First-principles data

crystal  symmetry  functional  remark  result  observed
TaZrCSi  R3m  PET-OMat-S (machine-learned potential)  -  elastic modulus C<sub>44</sub> 12.75 GPa; Poisson's ratio (Hill) 0.403  -
ordered Ta<sub>0.25</sub>Nb<sub>0.75</sub>Co<sub>2</sub>  P-4m2  MACE-MPA-0 (machine-learned potential)  -  elastic modulus C<sub>44</sub> 79.66 GPa; Poisson's ratio (Hill) 0.359; v<sub>L</sub> (polycrystal) 5.751 km/s; shear sound speed (polycrystalline) 2.695 km/s; Θ<sub>D</sub> (elastic) 386.5 K  -
BiNiO3  R3c  SevenNet-l3i5 (machine-learned potential)  doubtful: it relaxed to a cell whose proportions differ from the given one's by over 8%  elastic modulus C<sub>44</sub> 57.10 GPa; Poisson's ratio (Hill) 0.308; v<sub>L</sub> (polycrystal) 4.613 km/s; shear sound speed (polycrystalline) 2.430 km/s; Θ<sub>D</sub> (elastic) 345.9 K  -
Ir  -  PBEsol  -  elastic modulus C<sub>44</sub> 285.6 GPa; Poisson's ratio (Hill) 0.243; v<sub>L</sub> (polycrystal) 5.619 km/s; shear sound speed (polycrystalline) 3.275 km/s; Θ<sub>D</sub> (elastic) 448.0 K  C44 270 GPa (0 K), Poisson's ratio 0.262 (fcc, 298 K, annealed), longitudinal speed of sound 5.444 km/s (298 K, quasi-isotropic), transverse speed of sound 3050 m/s (fcc), Debye temperature 429.62 K (from elastic constants, zero-temperature value, extrapolated from 4 K)
bcc Na  -  r2SCAN+D3(BJ)  -  elastic modulus C<sub>44</sub> 6.61 GPa; Poisson's ratio (Hill) 0.335  C44 4.19 GPa (single crystal, 299 K, low reliability), Poisson's ratio 0.342 (bcc)
ScSi2TaO8  I-4m2  MACE-MPA-0 (machine-learned potential)  -  elastic modulus C<sub>44</sub> 86.80 GPa; Poisson's ratio (Hill) 0.299; v<sub>L</sub> (polycrystal) 7.945 km/s; shear sound speed (polycrystalline) 4.253 km/s; Θ<sub>D</sub> (elastic) 640.6 K  -
ordered HgSe<sub>0.5</sub>Te<sub>0.5</sub>  R3m  PET-OMat-S+D3(BJ) (machine-learned potential)  -  elastic modulus C<sub>44</sub> 11.37 GPa; Poisson's ratio (Hill) 0.362; v<sub>L</sub> (polycrystal) 2.801 km/s; shear sound speed (polycrystalline) 1.304 km/s; Θ<sub>D</sub> (elastic) 137.2 K  -
PdCoPt  I4mm  EAM (force field)  -  elastic modulus C<sub>44</sub> 97.32 GPa; Poisson's ratio (Hill) 0.367; v<sub>L</sub> (polycrystal) 4.742 km/s; shear sound speed (polycrystalline) 2.175 km/s; Θ<sub>D</sub> (elastic) 305.9 K  -
fcc In  -  PBE  -  elastic modulus C<sub>44</sub> 8.21 GPa  -
Hg<sub>2</sub>CdSe<sub>3</sub>  P3m1  Stillinger-Weber (force field)  -  elastic modulus C<sub>44</sub> 20.19 GPa; Poisson's ratio (Hill) 0.312; v<sub>L</sub> (polycrystal) 3.330 km/s; shear sound speed (polycrystalline) 1.741 km/s; Θ<sub>D</sub> (elastic) 191.0 K  -
TiCs<sub>2</sub>BrI<sub>5</sub>  I4mm  PET-OMAD-S (machine-learned potential)  -  elastic modulus C<sub>44</sub> 8.29 GPa; Poisson's ratio (Hill) 0.273; v<sub>L</sub> (polycrystal) 2.093 km/s; shear sound speed (polycrystalline) 1.170 km/s; Θ<sub>D</sub> (elastic) 114.1 K  -
GeMo$_2$Si$_7$Ta$_2$  P4mm  PET-MAD-S 1.6 (machine-learned potential)  -  elastic modulus C<sub>44</sub> 189.0 GPa; Poisson's ratio (Hill) 0.150; v<sub>L</sub> (polycrystal) 6.826 km/s; shear sound speed (polycrystalline) 4.380 km/s; Θ<sub>D</sub> (elastic) 595.0 K  -
ZnB12C2  R-3m  PET-OMAD-S (machine-learned potential)  -  elastic modulus C<sub>44</sub> 135.8 GPa; Poisson's ratio (Hill) 0.134; v<sub>L</sub> (polycrystal) 12.00 km/s; shear sound speed (polycrystalline) 7.798 km/s; Θ<sub>D</sub> (elastic) 1289 K  -
CaAl2Si2-type Cd<sub>2</sub>BaAs<sub>2</sub>  -  vdW-DF  -  elastic modulus C<sub>44</sub> 21.76 GPa; Poisson's ratio (Hill) 0.256; v<sub>L</sub> (polycrystal) 3.562 km/s; shear sound speed (polycrystalline) 2.041 km/s; Θ<sub>D</sub> (elastic) 217.1 K  -
CuNi<sub>2</sub>Ru  P-6m2  PET-OMat-S (machine-learned potential)  -  elastic modulus C<sub>44</sub> 70.07 GPa; Poisson's ratio (Hill) 0.320; v<sub>L</sub> (polycrystal) 5.528 km/s; shear sound speed (polycrystalline) 2.843 km/s; Θ<sub>D</sub> (elastic) 414.6 K  -
HfTi2N3  P-3m1  PET-OMat-S (machine-learned potential)  -  elastic modulus C<sub>44</sub> 168.4 GPa; Poisson's ratio (Hill) 0.256; v<sub>L</sub> (polycrystal) 7.292 km/s; shear sound speed (polycrystalline) 4.177 km/s; Θ<sub>D</sub> (elastic) 633.7 K  -
ordered HgS<sub>0.8</sub>Te<sub>0.2</sub>  I-4m2  Stillinger-Weber (force field)  -  elastic modulus C<sub>44</sub> 25.74 GPa; Poisson's ratio (Hill) 0.352; v<sub>L</sub> (polycrystal) 3.353 km/s; shear sound speed (polycrystalline) 1.601 km/s; Θ<sub>D</sub> (elastic) 179.6 K  -
Bi$_2$FeAlO$_6$  R3  MACE-MPA-0 (machine-learned potential)  not the ground state  elastic modulus C<sub>44</sub> 41.17 GPa; Poisson's ratio (Hill) 0.299; v<sub>L</sub> (polycrystal) 4.592 km/s; shear sound speed (polycrystalline) 2.456 km/s; Θ<sub>D</sub> (elastic) 353.3 K  -
Zn<sub>5</sub>HgSeTe<sub>5</sub>  P3m1  Stillinger-Weber (force field)  -  elastic modulus C<sub>44</sub> 19.94 GPa  -
Al<sub>2</sub>CuNi  P4/mmm  PET-OMat-S (machine-learned potential)  -  elastic modulus C<sub>44</sub> 100.3 GPa; Poisson's ratio (Hill) 0.321; v<sub>L</sub> (polycrystal) 6.030 km/s; shear sound speed (polycrystalline) 3.098 km/s; Θ<sub>D</sub> (elastic) 444.1 K  -
CdTe  -  LDA  -  elastic modulus C<sub>44</sub> 21.56 GPa  C44 20.4 GPa (cubic)
β-Sn<sub>3</sub>N<sub>4</sub>  P6<sub>3</sub>/m  PET-OMat-S (machine-learned potential)  -  elastic modulus C<sub>44</sub> 20.20 GPa; Poisson's ratio (Hill) 0.376; empirical-model Hv 4.478 GPa; v<sub>L</sub> (polycrystal) 5.113 km/s; shear sound speed (polycrystalline) 2.280 km/s; Θ<sub>D</sub> (elastic) 297.1 K  Sn3N4 (γ, spinel, Fd-3m): Vickers hardness 11 GPa
SnSi<sub>5</sub>C<sub>6</sub>  P3m1  PET-MAD-S 1.6 (machine-learned potential)  -  elastic modulus C<sub>44</sub> 125.9 GPa  -
Cs2AuPBr6  P4/mmm  PBEsol  -  elastic modulus C<sub>44</sub> 8.97 GPa; Poisson's ratio (Hill) 0.298; v<sub>L</sub> (polycrystal) 2.999 km/s; shear sound speed (polycrystalline) 1.609 km/s; Θ<sub>D</sub> (elastic) 171.3 K  -